First-principles data

[PET-MAD-S 1.6 (machine-learned potential)] PbSn2Se3 (space group P-3m1): volume = 28.2 Å³/atom
[LDA] Mn3ZnS4 (space group Pm-3m): volume = 14.4 Å³/atom
[PBE] HfTiGe2Si2 (space group C2): volume = 16.2 Å³/atom
[LDA] gold monoselenide (AuSe) (space group C2/m): volume = 21.1 Å³/atom; vs measured: volume 23.02 Å³/atom (diffraction)
[PBEsol] In2Ga2Al2SbAs5 (space group C2): volume = 25.5 Å³/atom
[MACE-MPA-0 (machine-learned potential)] Ir3RuSe8 (space group R-3): volume = 18.5 Å³/atom
[r2SCAN+D4] Bi2Sb2Se3Te3 (space group C2/m): volume = 31.2 Å³/atom
[r2SCAN+rVV10] boron nitride (BN) (space group P-6m2): volume = 8.8 Å³/atom; vs measured: BN (F-43m): volume 5.91 Å³/atom (diffraction)
[PET-MAD-S 1.6 (machine-learned potential)] Ba2SeS3 (space group P1): volume = 30.8 Å³/atom
[LDA] TeSe (space group C2): volume = 27.1 Å³/atom
[MACE-MPA-0+D3(BJ) (machine-learned potential)] Cd2Zn2TeSe3 (space group Fmm2): volume = 27.1 Å³/atom
[MACE-MPA-0+D3(BJ) (machine-learned potential)] Ga3Al2P5 (space group Cm): volume = 20.2 Å³/atom
[PBE] LuSiGeNbO8 (space group I-4m2): volume = 11.6 Å³/atom
[PBE] Ga4Al2AsN3P2 (space group C2): volume = 15.8 Å³/atom
[PET-MAD-S 1.6 (machine-learned potential)] PbSnSeTe (space group R3m): volume = 31.3 Å³/atom
[r2SCAN] W2CSi (space group P-6m2): volume = 12.5 Å³/atom
[MACE-MPA-0 (machine-learned potential)] ScAlIn2O6 (space group Cm) (remark: doubtful: this method may have relaxed the cell to another structure than the given one): volume = 13.0 Å³/atom
[LDA] halite (sodium chloride): volume = 20.6 Å³/atom; vs measured: volume 21.99 Å³/atom (293 K, diffraction)
[Stillinger-Weber (force field)] Hg2Zn3S4Se (space group Imm2): volume = 22.4 Å³/atom
[LDA] Mo4S5Te3 (space group Pm): volume = 19.9 Å³/atom
[r2SCAN+D3(BJ)-ATM] thorium silicate (ThSiO4) (space group I4_1/amd): volume = 13.4 Å³/atom; vs measured: volume 13.45 Å³/atom (diffraction)
[PET-OMat-S (machine-learned potential)] RuPtNi2Si4 (space group Pm): volume = 13.4 Å³/atom
[PET-OMat-S (machine-learned potential)] Mg2CuAg3 (space group R-3m): volume = 18.3 Å³/atom
[LDA] NiTiCl6 (space group R3): volume = 20.0 Å³/atom
[r2SCAN] Pb3Sn2SSe4 (space group R3m): volume = 28.0 Å³/atom
[PET-OMat-S (machine-learned potential)] ScGaN2 (space group P3m1): volume = 13.2 Å³/atom
[PBEsol] Na2CdSnTe4 (space group I-42m): volume = 29.8 Å³/atom
[PET-OMat-S (machine-learned potential)] Ca3Ag3PSb2 (space group P-6): volume = 23.5 Å³/atom
[PBE] TaNb3N4 (space group P-6m2): volume = 10.7 Å³/atom
[PBE+D3(BJ)] In2SeS (space group P6_3mc): volume = 27.9 Å³/atom
[PBEsol] KCuS2 (space group Cmcm): volume = 28.6 Å³/atom
[WC] 3C-silicon carbide: volume = 10.5 Å³/atom; vs measured: volume 10.35 Å³/atom (diffraction)